How well do first-principles methods describe emplectite BiCuS2?

Formation energy
- calculated, MACE-MPA-0 (machine-learned potential): -0.294 eV/atom
- calculated, r2SCANh: -0.375 eV/atom
- calculated, HSE06+D3: -0.356 eV/atom
- calculated, PET-MAD-S 1.6 (machine-learned potential): -0.386 eV/atom
- calculated, r2SCAN+rVV10: -0.37 eV/atom
- calculated, PBE+D3(BJ): -0.372 eV/atom
- calculated, PET-OMAD-S (machine-learned potential): -0.331 eV/atom
- calculated, r2SCAN+D4: -0.37 eV/atom
- calculated, DFT (PBE): -0.291 eV/atom
- calculated, DFT (PBEsol): -0.327 eV/atom
- calculated, HSEsol: -0.365 eV/atom
- calculated, PET-OMat-S (machine-learned potential): -0.285 eV/atom
- calculated, rev-vdW-DF2: -0.33 eV/atom
- calculated, r2SCAN meta-GGA: -0.361 eV/atom
- experiment: -138.2 kJ/mol, or -0.3581 eV/atom (formation enthalpy, 298 K, EMF)

Density
- calculated, r2SCAN+D3: 6.5 g/cm³
- calculated, r2SCAN meta-GGA: 6.35 g/cm³
- calculated, r2SCAN+D4: 6.46 g/cm³
- calculated, HSE06+D3: 6.69 g/cm³
- calculated, r2SCAN+rVV10: 6.48 g/cm³
- calculated, DFT (PBE): 6.2 g/cm³
- calculated, PBE+D3(BJ): 6.516 g/cm³
- calculated, DFT (PBEsol): 6.595 g/cm³
- calculated, rev-vdW-DF2: 6.35 g/cm³
- calculated, HSEsol: 6.56 g/cm³
- calculated, r2SCANh: 6.36 g/cm³
- experiment: 6.38 g/cm³ (emplectite)
- experiment: 6.393 g/cm³ (emplectite, calculated from cell, X-ray)

Lattice thermal conductivity at 300 K
- calculated, PET-MAD-S 1.6 (machine-learned potential): 2.228 W/(m K)
- calculated, r2SCAN+rVV10: 2.9 W/(m K)
- calculated, r2SCAN meta-GGA: 2.773 W/(m K)
- calculated, DFT (PBEsol): 2.711 W/(m K)
- calculated, Boltzmann equation in r2SCAN+rVV10: 3.01 W/(m K)
- calculated, PET-OMat-S+D3(BJ) (machine-learned potential): 2.779 W/(m K)
- experiment: 0.5 W/(m K) (thermal conductivity, 300 K)

Band gap
- calculated, optB88-vdW: 0.52 eV
- calculated, HSE06 with spin-orbit coupling: 1.08 eV
- calculated, HSE06 hybrid DFT: 1.30 eV
- calculated, r2SCAN meta-GGA: 0.73 eV
- calculated, r2SCAN+D4: 0.75 eV
- calculated, DFT (PBE): 0.49 eV
- calculated, WC: 0.54 eV
- calculated, sX-LDA: 1.30 eV
- calculated, HSE06+D3: 1.46 eV
- calculated, DFT (PBEsol): 0.44 eV
- calculated, GLLB-SC: 1.39 eV
- calculated, DFT-LDA: 0.41 eV
- calculated, rev-vdW-DF2: 0.51 eV
- calculated, PBEsol+U: 0.65 eV
- experiment: 1.65 eV

Volume
- calculated, HSEsol: 21.3 Å³/atom
- calculated, r2SCAN+rVV10: 21.58 Å³/atom
- calculated, PET-OMat-S+D3(BJ) (machine-learned potential): 21.27 Å³/atom
- calculated, DFT (PBEsol): 21.19 Å³/atom
- calculated, RPBE: 24.04 Å³/atom
- calculated, rev-vdW-DF2: 22.01 Å³/atom
- calculated, r2SCAN+D3: 21.49 Å³/atom
- calculated, r2SCANh: 21.99 Å³/atom
- calculated, DFT (PBE): 22.52 Å³/atom
- calculated, r2SCAN meta-GGA: 22 Å³/atom
- calculated, PET-MAD-S 1.6 (machine-learned potential): 22.05 Å³/atom
- calculated, PET-OMat-S (machine-learned potential): 22.38 Å³/atom
- calculated, PET-OMAD-S (machine-learned potential): 21.18 Å³/atom
- calculated, r2SCAN+D4: 21.64 Å³/atom
- experiment: 21.85 Å³/atom (diffraction)
- experiment: 21.81 Å³/atom (diffraction)